Q: What does EAM (force field) give for Pd4Ni in I4/mmm?
A: The elastic constant C44 is 73.38 GPa, the Poisson's ratio (Hill average) is 0.373, the longitudinal speed of sound in a polycrystal is 4.633 km/s, the transverse speed of sound in a polycrystal is 2.082 km/s and the elastic Debye temperature is 289.3 K.

Task: estimate the PBEsol result for LaTlS2 in R-3m (lattice fixed to that of LaTlSe2).
Answer: elastic constant C13 14.34 GPa, elastic constant C33 43.77 GPa, elastic constant C44 14.16 GPa, Poisson's ratio (Hill average) 0.240, longitudinal speed of sound in a polycrystal 3.098 km/s and transverse speed of sound in a polycrystal 1.811 km/s

Task: estimate the r2SCAN+SOC result for cubic Laves phase uranium dialuminide (uniaxial strain ∥ [001]: +2.4%).
Answer: density of states within about 0.2 eV of the Fermi level 1.317 states/eV per atom, largest spin moment on one atom 2.338 μB and largest orbital moment on one atom, in size 1.810 μB

Q: What does rev-vdW-DF2 give for ZrPd in P4/nmm (lattice fixed to that of NbPd) (remark: doubtful)?
A: The mean Fermi velocity is 3.579 10⁵ m/s.

Task: estimate the r2SCANh result for Bi2YInO6 in Pc.
Answer: calculated smallest direct gap 4.294 eV

Task: estimate the PBEsol result for Ta5Ni in Cmmm.
Answer: calculated band gap 0.0 eV

In the lab, unstrained ZnTe (zincblende, F-43m) shows a hole mass of 0.65 m_e (300 K).
Q: What does LDA give for hexagonal zinc telluride in P63mc (ε_biax = -1.6% in the (10-10) plane)?
A: The hole mass (harmonic mean over directions) is 0.203 m_e.

Q: What does PBEsol give for cesium hexafluoroiridate(IV) in Fm-3m (+3% equibiaxial strain in (111), other strain components zero)?
A: The density of states within about 0.2 eV of the Fermi level is 0.914 states/eV per atom, the spin polarisation near the Fermi level is -99.57 %, the largest spin moment on one atom is 0.492 μB, the energy relative to the unstrained cell is 3.466 meV/atom and the mean in-plane stress, positive in tension is 0.878 GPa.

Q: What does r2SCAN give for NiCo6Ag in P4/mmm (at 9 gigapascals)?
A: The volume is 11 Å³/atom.

Task: estimate the vdW-DF2 result for HfNi4Zn2Ge in P4/mmm.
Answer: volume 14 Å³/atom

Task: estimate the r2SCAN result for BaYb2NiO5 in Immm (remark: 4f moments left out).
Answer: largest spin moment on one atom 1.640 μB

As measured, C4H14Cl2CoN2O6 (P21/c) has a volume of 9.65 Å³/atom (293 K, diffraction).
Task: estimate the HISS result for C4H14Cl2CoN2O6 in P21/c.
Answer: volume 11 Å³/atom

Task: estimate the HSE06 result for NaAlSe2 in I-42d.
Answer: calculated band gap 3.7 eV

Q: What does MACE-MPA-0 (machine-learned potential) give for HfRh4Ag2Si in P4/mmm (on the lattice of HfRh4Zn2Si)?
A: The bulk modulus is 284 GPa.

Task: estimate the PET-OMat-S (machine-learned potential) result for Pd3AuZn in C2/c.
Answer: bulk modulus 145 GPa

Task: estimate the HSE06 result for MnFe2Pt in I-4m2 (lattice fixed to that of MoFe2Pt).
Answer: net magnetic moment 2.7 μB/atom